First-principles data

At the hybrid DFT (HSE06) level, CrV2O5 (space group C2/c) shows a volume of 10.1 Å³/atom.
According to DFT (r2SCAN), Sc12Cu5In (211) (space group Immm) has a surface energy of 1.47 J/m2.
According to DFT (r2SCAN), Y6Bi17CrO36 (120) (space group P1) (remark: perhaps lowered by a distortion) has a surface energy of 0.48 J/m2.
At the DFT (r2SCAN) level, beta-lithium metatitanate shows a formation energy of -2.87 eV/atom. Experimentally, Li2TiO3 (C2/c) has a formation enthalpy of -1670.7 kJ/mol (298.15 K).
At the DFT (r2SCAN) level, KCu3Sb2 (001) (space group C2/m) shows a work function of 2.49 eV.
According to DFT (r2SCAN), N in an interstitial position (N_i) in BaMg4Ga2 (space group Cmmm) has a binding energy of one added N atom of 1.22 eV, a volume that one added N atom takes up of 1.3 Å³ and a change of the cell's net moment with one N atom added of 0.00 μB.
According to DFT (r2SCAN), the (010) surface of Ga2AlN3 (space group Cmc21) has a surface energy of 2.04 J/m2.
At the DFT (r2SCAN) level, CaCu2O4 (001) (space group I41/a) (remark: about 0.8 eV more on a face of like energy; a learned potential puts a cut that couldn't be used 0.13 J/m² lower) shows a semilocal electron affinity of 4.84 eV and a semilocal ionisation energy of 5.81 eV.
According to hybrid DFT (HSE06), PrLuSe3 (space group Pnma) (remark: without spin-orbit coupling) has a complexity factor of the holes in HSE06 of 1.5, a hole mass in HSE06, in the lightest direction of 0.26 mₑ, a hole mass in HSE06, in the heaviest direction of 1.62 mₑ, a least vertical distance from the holes' band to the next, near its edge, in HSE06 of 0.08 eV, an assured complexity factor of the holes in HSE06 of 1.5 and an assured density-of-states mass of the holes in HSE06 of 0.74 mₑ.
At the hybrid DFT (HSE06) level, thorite (thorium silicate) shows a computed least direct gap of 7.09 eV, a computed band gap with spin-orbit coupling of 6.97 eV, a density of 6.69 g/cm³ and an energy above competing phases of -16 meV/atom. Measurements on it find a density of 6.7 g/cm³ (thorite).
At the an estimate of Ce³⁺'s light (r2SCAN+U ΔSCF and a learned potential's force constants) level, CaAl2O4 (space group P4122) shows an estimated Stokes shift of Ce³⁺ of 0.37 eV and an estimated width of each of Ce³⁺'s two emission bands at 300 K of 258 meV.
According to rev-vdW-DF2, Nb3Te2 (space group I4/mmm) has a net magnetic moment of 0.00 μB/atom.
According to DFT (r2SCAN), ZrTiMn4 (space group C2/m) has a shear modulus of 84 GPa and a Young's modulus of 188 GPa.
According to hybrid DFT (HSE06), orthorhombic strontium plumbate (space group Pnma) has a formation energy of -1.71 eV/atom. In the lab, it shows a formation enthalpy of -949.4 kJ/mol, or -1.968 eV/atom (powder, 298.15 K, isoperibol solution calorimetry in 6M HCl).
At the DFT (r2SCAN) level, Zr5Al3C (11-20) (space group P63/mcm) shows a surface energy of 1.85 J/m2.
According to r2SCAN+rVV10, Ba2GeTe2Se2 (space group P21/m) has an elongation of the equilibrium shape of 1.01, a flatness of the equilibrium shape of 1.219, a share of the equilibrium shape on its main form of face of 38 %, a mean surface energy of the equilibrium shape of 0.37 J/m², a formation energy of a 5 nm particle of -1.345 eV per atom and a sphericity of the equilibrium shape of 0.88.
At the r2SCAN+rVV10 level, Y4GeS3 (space group I4/mmm) shows a shear modulus of 61 GPa and a Young's modulus of 149 GPa.
At the DFT (r2SCAN) level, sodium triniobate (space group P21/c) shows a volume of 12.2 Å³/atom. As measured, NaNb3O8 (Pmmn) has a volume of 14.05 Å³/atom (diffraction).
According to DFT (r2SCAN), KWBr6 (space group Cm) has a density of 4.14 g/cm³, an energy above competing phases of 17 meV/atom and a cohesive energy of 3.03 eV/atom.
According to r2SCAN+rVV10, interstitial C in In3Te2 (space group R-3m) has a binding energy of one added C atom of -3.50 eV, a volume that one added C atom takes up of 5.1 Å³ and a change of the cell's net moment with one C atom added of 0.00 μB.
At the DFT (r2SCAN) level, La5Ta2O12 (11-2) (space group C2/m) shows a surface energy of 0.73 J/m2.
At the DFT (r2SCAN) level, HfCoNi (space group Imma) shows a shear modulus of 82 GPa and a Young's modulus of 214 GPa.
At the r2SCAN+rVV10 level, Hg2CdTe3 (space group Cc) shows a density of 7.14 g/cm³, an energy above competing phases of 4 meV/atom and a cohesive energy of 1.98 eV/atom.
According to hybrid DFT (HSE06), Cs2Hg2NiBr8 (space group C2/m) has a computed least direct gap of 3.09 eV and a computed band gap with spin-orbit coupling of 2.97 eV.